Task: estimate the r2SCAN result for Sn3Ge5 [P-4m2] (+0.75% biaxial strain in the (110) plane) (remark: without LO-TO splitting).
Answer: maximum zone-center phonon frequency (no LO-TO splitting) 256 cm^-1

Task: estimate the MACE-MPA-0 (machine-learned potential) result for orthorhombic Au3Cu5 [Cmmm, orthorhombic] (biaxial ε_∥ = -1.2%, (001) plane).
Answer: E(ε) − E(0) 1.639 meV atom⁻¹ and average in-plane stress (tensile positive) -1.572 GPa

Q: What does r2SCAN give for orthorhombic In2Al2NP3 [Amm2, orthorhombic]?
A: The D_calc is 4.047 g/cc, the average nearest-neighbor distance is 2.221 Å, the a is 3.893 Å, the cell parameter along the b axis is 7.635 Å, the cell length c is 10.78 Å and the mean distance between the phosphorus site and the 4 closest atoms is 2.436 Å.

Task: estimate the r2SCAN+SOC result for HfV4W [F-43m].
Answer: cell volume per atom 15.0 Å3/atom

Task: estimate the HSE06 result for triclinic Mg4Cd2TeSe5 [P1, triclinic] (under uniaxial strain of +2% in the [001] direction).
Answer: calculated minimum direct energy gap 2.606 eV

Q: What does r2SCAN give for Na2YScS4 [P2/m]?
A: The ΔH_f is -2.10 eV/atom.

Q: What does r2SCAN give for CdAu2Sn [Pm]?
A: The mean distance between the cadmium site and the 7 closest atoms is 2.932 Å.

Q: What does r2SCAN+rVV10 give for monoclinic Hf2S3Se [Pm, monoclinic] (remark: without LO-TO splitting)?
A: The maximum zone-center phonon frequency (no LO-TO splitting) is 325 cm^-1.

Q: What does PBEsol give for hexagonal ScAuO2 [P63/mmc, hexagonal] (biaxial ε_∥ = +1%, (0001) plane)?
A: The cell volume per atom is 13.7 Å3/atom.

Q: What does vdW-DF-C09 give for β-HgS [F-43m]?
A: The cell volume per atom is 25.8 Å3/atom.
Experiment gives it a volume of 25.05 Å³/atom (diffraction).

Task: estimate the PBEsol result for scheelite-type barium molybdate (under uniaxial strain of +0.8% in the [100] direction).
Answer: lowest ω_opt(Γ) (< 0 if imaginary) 75.19 cm^-1, average high-frequency dielectric constant 3.664 and orientationally averaged refractive index in the long-wavelength limit 1.914

Task: estimate the HISS+SOC result for YZr2Ni [P4mm].
Answer: density of states N(E) averaged over approximately E_F ± 0.2 eV 0.478 states/eV per atom and average electron speed at the Fermi level 4.426 10⁵ m/s

Q: What does PET-MAD-S 1.6 (machine-learned potential) give for monoclinic SrAl4S7 [C2/c, monoclinic] (under uniaxial strain of +2% in the [010] direction)?
A: The cell volume per atom is 24.7 Å3/atom.

Q: What does HSE12+SOC give for trigonal ScZrSnN [P-3m1, trigonal]?
A: The calculated VBM–CBM gap is 0.00 eV.

Q: What does PBEsol give for tetragonal K2Na2SSe [P4mm, tetragonal]?
A: The second-order elastic constant C33 is 40.55 GPa, the second-order elastic constant C44 is 12.33 GPa, the median optical transition energy is 5.509 eV, the Poisson's ratio (Hill) is 0.267, the longitudinal sound speed in the polycrystalline material is 4.125 km/s and the aggregate shear-wave velocity V_S is 2.327 km/s.

Q: What does HLE17 give for triclinic SrInF5 [P-1, triclinic]?
A: The electron effective mass m* is 0.80 mₑ.